r²SCAN gives BaTiF6 (space group R-3m) (+2.4% uniaxial strain along [11-20], other dimensions held) an energy difference ΔE with respect to the unstrained lattice of 2.388 meV per atom and a uniaxial stress (tension positive) of 2.102 GPa. r²SCAN gives CoPdGe4 (space group R-3m) a unit cell dimension a of 4.039 angstrom, a unit cell dimension c of 20.75 angstrom, a density of 7.746 g/cm^3, a mean nearest-neighbour distance of 2.443 angstrom, a distance from cobalt to the closest atom in its first coordination shell of 2.390 angstrom and a d<sub>max</sub> from Co to its first coordination shell of 2.461 angstrom. HSE06 predicts that HfV<sub>3</sub>P<sub>2</sub> (space group I4mm, No. 107) (ε<sub>biax</sub> = -0.75% in the (110) plane) has a computed band gap of 0.00 eV. LDA predicts that ordered Si<sub>0.5</sub>Ge<sub>0.5</sub>O<sub>2</sub> (space group P1, No. 1) (remark: doubtful: it includes the strain energy of another functional's geometry) has an excess enthalpy over a mechanical mixture of C2/c SiO<sub>2</sub> and C2/c GeO<sub>2</sub> of 15.28 meV per atom. HSE06 gives HfNi<sub>4</sub>Au (space group F-43m, No. 216) an incompressibility of 203 GPa. r²SCAN predicts that Hf<sub>3</sub>Sb (space group Pm-3n, No. 223) (constrained to the Ti<sub>3</sub>Sb lattice) (remark: without LO-TO splitting) has a maximum zone-center phonon frequency (no LO-TO splitting) of 225 cm^-1. TPSS predicts that RhCu (space group Pm-3m, No. 221) has a volume per atom of 12.8 Å3/atom. r2SCAN+D3(BJ) gives Mg<sub>2</sub>AlSn (space group I4/mmm, No. 139) a formation energy of -0.04 eV/atom. r2SCAN+SOC predicts that Mo<sub>3</sub>Rh<sub>2</sub>Pt (space group P4/mmm, No. 123) (constrained to the V<sub>3</sub>Rh<sub>2</sub>Pt lattice) has a computed band gap of 0.00 eV. HSE06 predicts that NiPtAl<sub>2</sub> (space group P4/mmm, No. 123) has an average DOS within approximately ±0.2 eV of the Fermi level of 0.321 states/eV per atom and a mean Fermi velocity ⟨v<sub>F</sub>⟩ of 8.561 10⁵ m/s. r²SCAN predicts that VWMo<sub>2</sub>Si<sub>8</sub> (space group Pmmm, No. 47) has a density of 6.841 g/cm^3, a mean nearest-neighbour distance of 2.575 angstrom, a unit cell dimension a of 3.185 angstrom, a unit cell dimension b of 6.356 angstrom, a unit cell dimension c of 7.809 angstrom and an average V-site bond length (10 nearest neighbors) of 2.566 angstrom. GGA-PBEsol gives pyrochlore Cd<sub>2</sub>Sb<sub>2</sub>O<sub>7</sub> a computed direct band gap of 0.766 eV. GGA-PBEsol predicts that NaLuPo<sub>2</sub> (space group R-3m, No. 166) (uniaxial ε_[11-20] = +2.4%, ε<sub>⊥</sub> = 0) has a lowest q = 0 optical phonon frequency ν<sub>opt</sub> (minus sign if imaginary) of 66.69 cm^-1. rigid-ion Morse (force field) predicts that SnO2 (space group C2/m) has a volume per atom of 12.6 Å3/atom. In experiments on SnO2 (P42/mnm), the volume is 11.92 Å³/atom (diffraction). HSE12 gives η-Ti<sub>3</sub>N<sub>2</sub> (under an applied pressure of 20 GPa) a lowest q = 0 optical phonon frequency ν<sub>opt</sub> (minus sign if imaginary) of 185.3 cm^-1. r²SCAN predicts that Ca2Br7Cl (space group P1) has a nearest-neighbor distance averaged over Br atoms of 2.663 angstrom. r2SCAN+rVV10 gives BaPdNiAl (space group R3m) an average DOS within approximately ±0.2 eV of the Fermi level of 0.510 states/eV per atom and a mean Fermi velocity ⟨v<sub>F</sub>⟩ of 4.521 10⁵ m/s. r²SCAN predicts that LaRuIrB<sub>2</sub> (space group I-4m2, No. 119) has a density of 9.534 g/cm^3, a mean nearest-neighbour distance of 2.340 angstrom, a unit cell dimension a of 3.948 angstrom, a unit cell dimension c of 10.14 angstrom and an average Ir-site bond length (4 nearest neighbors) of 2.121 angstrom. HISS gives Ba<sub>3</sub>Mn<sub>2</sub>O<sub>8</sub> (space group R-3m, No. 166) a computed band gap of 4.26 eV. PET-OMat-S (machine-learned potential) gives HfTiPd4Al2 (space group P-6m2) an elastic stiffness c44 of 32.31 GPa, a Poisson's ratio ν<sub>H</sub> in the Hill approximation of 0.356, an isotropic aggregate V<sub>P</sub> of 4.871 km s⁻¹, a S-wave velocity of the polycrystalline material of 2.303 km s⁻¹ and a Debye temperature from elastic wave velocities of 302.4 K. PBEsol+SOC predicts that LaY<sub>2</sub>TiO (space group P4/mmm, No. 123) (constrained to the LaY<sub>2</sub>ZrO lattice) has an average DOS within approximately ±0.2 eV of the Fermi level of 1.278 states/eV per atom, a maximum spin magnetic moment on a single atom of 0.692 Bohr magnetons and a maximum absolute site-resolved orbital moment m<sub>orb</sub> of 0.006 Bohr magnetons. PET-OMat-S (machine-learned potential) predicts that CuGeP<sub>2</sub> (space group I-42d, No. 122) (remark: without LO-TO splitting) has a maximum zone-center phonon frequency (no LO-TO splitting) of 344 cm^-1. PET-OMat-S (machine-learned potential) gives 6H-SiC (remark: without LO-TO splitting) a maximum zone-center phonon frequency (no LO-TO splitting) of 930 cm^-1. Measurements on SiC (3C (zinc blende), F-43m) find a highest zone-centre phonon of 797.5 cm⁻¹ (292 K, FTIR reflectance). GW (G₀W₀@r2SCAN) predicts that ordered Ba<sub>0.8</sub>Sr<sub>0.2</sub>O (space group I4/m, No. 87) has a computed direct band gap of 3.487 eV.